Calculated properties

compound  symmetry  case  measured  functional  remark  result
Mg2TiGeO6  R3  -  -  PW91  -  calculated energy band gap 3.43 eV
MoRh9  P-6m2  -  -  rev-vdW-DF2  -  mean density of states in a window of roughly ±0.2 eV centred on E_F 1.433 states/eV per atom
orthorhombic In3GaNSb3  Pmm2  -  -  PBEsol  -  mean density of states in a window of roughly ±0.2 eV centred on E_F 0.232 states/eV per atom; Hill shear modulus 18.73 GPa; Young's modulus (Voigt–Reuss–Hill average) 50.59 GPa
CdGa2SnSb4  Cm  -  -  PBEsol  -  formation energy -0.03 eV/atom
orthorhombic KScHf2O6  Amm2  under 2.5 GPa pressure  -  PBE  -  volume per atom 13.7 Å^3/atom
ordered GeS0.5Se1.5  -  ultrathin sheet, in the unit cell of Sn2SSe3  -  PBE  doubtful  conduction band minimum below the vacuum level 5.82 eV
RhAl3  Pm-3m  +2% uniaxial strain along [111]  -  PBEsol  -  mean density of states in a window of roughly ±0.2 eV centred on E_F 0.313 states/eV per atom; ⟨v_F⟩ 6.279 10⁵ m/s; E(ε) − E(0) 2.167 meV atom⁻¹; applied uniaxial stress (σ > 0 for tension) 2.331 GPa
CrSbS3  -  ultrathin sheet, -1.2% equibiaxial in-plane strain  -  PBEsol  -  calculated energy band gap 0.00 eV
rhombohedral ordered Cd0.5Zn0.5Te  R3m  -2.25% (0001) biaxial strain, out-of-plane dimension fixed  -  PBEsol  -  lowest Γ-point phonon frequency excluding acoustic modes (imaginary reported as negative) 29.29 cm^-1
cubic NiTa2  Fm-3m  -  NiTa2 (I4/mcm): volume 15.55 Å³/atom (diffraction)  r2SCAN  -  volume per atom 17.3 Å^3/atom
CaSnO3  Pm-3m  on the lattice of SrSnO3  unstrained CaSnO3 (Pnma): shear modulus 88 GPa (powder, ultrasonic interferometry)  PBE  -  Hill shear modulus 76.32 GPa; Young's modulus (Voigt–Reuss–Hill average) 190.4 GPa; C11 249.8 GPa; C12 63.78 GPa; C44 66.85 GPa
HfSn3Se6S2  -  ultrathin sheet, +1.5% equibiaxial in-plane strain  -  PBE  -  conduction band minimum below the vacuum level 5.73 eV
orthorhombic Ta2WC3  Cmcm  -  -  PET-OMat-S (machine-learned potential)  -  volume per atom 11.0 Å^3/atom
hexagonal AlCu  P-6m2  uniaxial strain ε = -1% along [1-100]  -  PET-MAD-S 1.6 (machine-learned potential)  without LO-TO splitting  top zone-centre optical mode 314 cm^-1
monoclinic Nb2W3C2N3  Pm  -  -  TPSS  -  volume per atom 10.6 Å^3/atom
monoclinic Pd2NiPtGe4  Pm  (100) plane strained biaxially by +1.5%  -  PBEsol  -  volume per atom 15.5 Å^3/atom
rutile HfO2  P4_2/mnm  uniaxial strain ε = +3% along [110]  unstrained HfO2 (phase not stated): band gap 5.68 eV (approximate value)  GW (G0W0@LDA)  -  calculated energy band gap 5.76 eV
hexagonal ordered Ga0.25Sc0.75N  P-6m2  -  -  PBEsol  -  lowest Γ-point phonon frequency excluding acoustic modes (imaginary reported as negative) 142.0 cm^-1; ⟨ε_∞⟩ 7.609; direction-averaged n(0) 2.758
trigonal ZnS  P3m1  -  ZnS (phase not stated): density 4.09 g/cm³ (Irtran 2)  PBE  -  unit-cell parameter a 3.849 Å; c-axis lattice parameter 25.17 Å; crystal density 4.007 g/cm³; average nearest-neighbor distance ⟨d_NN⟩ 2.358 Å; minimum nearest-neighbour distance for Zn 2.357 Å
rhombohedral ordered Ga1.5Al0.5O3  R3  -  -  r2SCAN  -  orientationally averaged effective hole mass (harmonic average) 1.492 m_e; Hill shear modulus 115.7 GPa; Young's modulus (Voigt–Reuss–Hill average) 299.0 GPa; C11 432.2 GPa; C12 182.4 GPa
orthorhombic Ti2CdSi  Pmmm  shear strain of +3.6% between the [010] and [100] directions  -  r2SCAN  -  mean density of states in a window of roughly ±0.2 eV centred on E_F 0.794 states/eV per atom; ⟨v_F⟩ 2.566 10⁵ m/s; E(ε) − E(0) 5.637 meV atom⁻¹; shear stress 3.100 GPa
monoclinic GeSi2O6  C2  shear strain of +4.5% between the [100] and [010] directions  -  PET-MAD-S 1.6 (machine-learned potential)  -  E(ε) − E(0) 2.455 meV atom⁻¹; shear stress 1.323 GPa
tetragonal ordered GaP0.4As0.4Sb0.2  I-4m2  -  -  GFN1-xTB (tight binding)  -  volume per atom 24.3 Å^3/atom
orthorhombic ordered Hf0.5Zr0.5SiO4  C222  -  -  PET-OMAD-S (machine-learned potential)  -  volume per atom 11.3 Å^3/atom
tetragonal SiO2  I4_1/amd  -  SiO2 (amorphous, fused silica): static permittivity 4 (DC)  PBE  -  static k value 9.5
orthorhombic ordered Ge0.75Si0.25O2  Cmmm  -  -  rigid-ion Morse (force field)  -  volume per atom 9.1 Å^3/atom
CoB  Pnma  -  volume 7.86 Å³/atom (diffraction)  PBE  -  volume per atom 7.8 Å^3/atom
orthorhombic Zr3NbN4  Cmmm  shear strain of +3.38% between the [001] and [010] directions  -  PET-MAD-S 1.6 (machine-learned potential)  -  E(ε) − E(0) 3.127 meV atom⁻¹; shear stress 2.505 GPa
trigonal ordered Ge0.75Sn0.25  P-3m1  -  -  SevenNet-l3i5 (machine-learned potential)  -  lowest Γ-point phonon frequency excluding acoustic modes (imaginary reported as negative) 33.86 cm^-1
tetragonal Fe2ZrSi2  I4/mmm  (001) plane strained biaxially by -2.4%  -  rev-vdW-DF2  -  volume per atom 13.4 Å^3/atom
Si3Ge2Sn  P3m1  -1% uniaxial strain along [0001]  -  PBEsol  -  mean density of states in a window of roughly ±0.2 eV centred on E_F 0.075 states/eV per atom
tetragonal CoNiSi4  P4/mmm  +2% [001] uniaxial strain, lateral dimensions fixed  -  PET-OMat-S (machine-learned potential)  without LO-TO splitting  top zone-centre optical mode 367 cm^-1